{"formula": "cesium oxide (Cs2O)", "sg": "Pnnm", "xc": "HSE06 hybrid DFT", "theoretical direct band gap [eV]": 2.26, "theoretical band gap in the presence of spin-orbit coupling [eV]": 2.06, "experiment": "Cs2O (R-3m): smallest direct gap 2.2 eV (powder, 4.2 K, optical absorption), band gap 2.0 eV (approximate)"}
{"formula": "RbCu2TaSe4", "sg": "I-4m2", "xc": "HSE06 hybrid DFT", "theoretical direct band gap [eV]": 2.83}
{"formula": "lithium strontium orthosilicate (Li2SrSiO4)", "sg": "I-42m", "xc": "HSE06 hybrid DFT", "theoretical direct band gap [eV]": 7.41, "mass density [g/cc]": 3.62, "E_compound − E_competing phases [meV/atom]": 12}
{"formula": "CBTS (BaCu2SnS4)", "sg": "I222", "xc": "r2SCAN meta-GGA", "theoretical direct band gap [eV]": 1.15, "experiment": "BaCu2SnS4 (P31): band gap 1.95 eV"}
{"formula": "LaNd2TaO7", "sg": "Cmcm", "xc": "HSE06 hybrid DFT", "remark": "4f levels left out", "theoretical direct band gap [eV]": 5.17}
{"formula": "Ca2AlTaO6", "sg": "P21/c", "xc": "HSE06 hybrid DFT", "theoretical direct band gap [eV]": 5.96, "theoretical band gap in the presence of spin-orbit coupling [eV]": 5.80}
{"formula": "Ag6VCl8", "sg": "Fm-3m", "xc": "HSE06 hybrid DFT", "theoretical direct band gap [eV]": 2.22}
{"formula": "wurtzite-derived cadmium tin nitride", "xc": "HSE06 hybrid DFT", "theoretical direct band gap [eV]": 0.82, "theoretical band gap in the presence of spin-orbit coupling [eV]": 0.82}
{"formula": "Sr3Cd2As2Se2", "sg": "R-3m", "xc": "HSE06 hybrid DFT", "theoretical direct band gap [eV]": 1.61, "theoretical band gap in the presence of spin-orbit coupling [eV]": 1.47}
{"formula": "Si3O3N2", "sg": "Ima2", "xc": "HSE06 hybrid DFT", "theoretical direct band gap [eV]": 6.55}
{"formula": "HoAuO2", "sg": "P6_3/mmc", "xc": "HSE06 hybrid DFT", "remark": "4f levels left out", "theoretical direct band gap [eV]": 3.60}
{"formula": "BaSr2AlO4F", "sg": "I4/mcm", "xc": "HSE06 hybrid DFT", "theoretical direct band gap [eV]": 6.21}
{"formula": "Cs4Na2Gd2H3F9", "sg": "Pm-3m", "xc": "HSE06 hybrid DFT", "theoretical direct band gap [eV]": 4.52}
{"formula": "In2CrTe4", "sg": "C2", "xc": "r2SCAN meta-GGA", "theoretical direct band gap [eV]": 0.32}
{"formula": "Ti2SnO6", "sg": "I4_1/amd", "xc": "HSE06 hybrid DFT", "theoretical direct band gap [eV]": 3.97}
{"formula": "Ba6Sc2Al3IrO15", "sg": "P-6m2", "xc": "HSE06 hybrid DFT", "theoretical direct band gap [eV]": 2.55, "theoretical band gap in the presence of spin-orbit coupling [eV]": 1.84}
{"formula": "Mg5InGa6Al3Te20", "sg": "C2", "xc": "HSE06 hybrid DFT", "theoretical direct band gap [eV]": 2.40, "theoretical band gap in the presence of spin-orbit coupling [eV]": 1.97}
{"formula": "NaLi2Cu3Zn2Al6S14", "sg": "C222", "xc": "HSE06 hybrid DFT", "theoretical direct band gap [eV]": 3.15, "mass density [g/cc]": 2.92}
{"formula": "RbScZr2O6", "sg": "P-31m", "xc": "HSE06 hybrid DFT", "theoretical direct band gap [eV]": 6.00}
{"formula": "ZnSiS3", "sg": "P-1", "xc": "HSE06 hybrid DFT", "theoretical direct band gap [eV]": 3.98, "mass density [g/cc]": 2.69}
{"formula": "AgCuBeSiTe4", "sg": "P2", "xc": "HSE06+D3", "theoretical direct band gap [eV]": 1.70, "theoretical band gap in the presence of spin-orbit coupling [eV]": 1.41, "mass density [g/cc]": 5.92, "E_compound − E_competing phases [meV/atom]": 7}
{"formula": "AgHfF6", "sg": "C2/m", "xc": "HSE06 hybrid DFT", "theoretical direct band gap [eV]": 2.90, "theoretical band gap in the presence of spin-orbit coupling [eV]": 2.86}
{"formula": "potassium ditungstate (K2W2O7)", "sg": "P2_12_12", "xc": "r2SCAN meta-GGA", "theoretical direct band gap [eV]": 3.54}
{"formula": "ZnThN2", "sg": "P3m1", "xc": "HSE06 hybrid DFT", "theoretical direct band gap [eV]": 3.20, "theoretical band gap in the presence of spin-orbit coupling [eV]": 2.43, "mass density [g/cc]": 8.70, "E_compound − E_competing phases [meV/atom]": 91}
{"formula": "ScIrV2O8", "sg": "Pnnm", "xc": "r²SCAN+U", "theoretical direct band gap [eV]": 1.66}
{"formula": "WO(P2O7)", "sg": "C2/m", "xc": "HSE06 hybrid DFT", "theoretical direct band gap [eV]": 3.62}
{"formula": "CrZr6Cl12", "sg": "R-3", "xc": "HSE06 hybrid DFT", "theoretical direct band gap [eV]": 1.88}
{"formula": "tetragonal BaTiO3", "sg": "P4mm", "xc": "HSE06 hybrid DFT", "theoretical direct band gap [eV]": 3.77, "experiment": "smallest direct gap 3.05 eV (tetragonal, single crystal, 298 K, from k^2 extrapolation, optical absorption edge)"}
{"formula": "ZnBeS2", "sg": "Pmc2_1", "xc": "HSE06 hybrid DFT", "theoretical direct band gap [eV]": 4.51}
{"formula": "RbSbS3", "sg": "Pca2_1", "xc": "HSE06 hybrid DFT", "theoretical direct band gap [eV]": 2.72, "theoretical band gap in the presence of spin-orbit coupling [eV]": 2.61}
{"formula": "Bi6IrO12", "sg": "R-3", "xc": "HSE06 hybrid DFT", "theoretical direct band gap [eV]": 1.57}
{"formula": "Ti5Ru10Sn2Si3", "sg": "C2/m", "xc": "HSE06 hybrid DFT", "theoretical direct band gap [eV]": 0.96, "theoretical band gap in the presence of spin-orbit coupling [eV]": 0.76}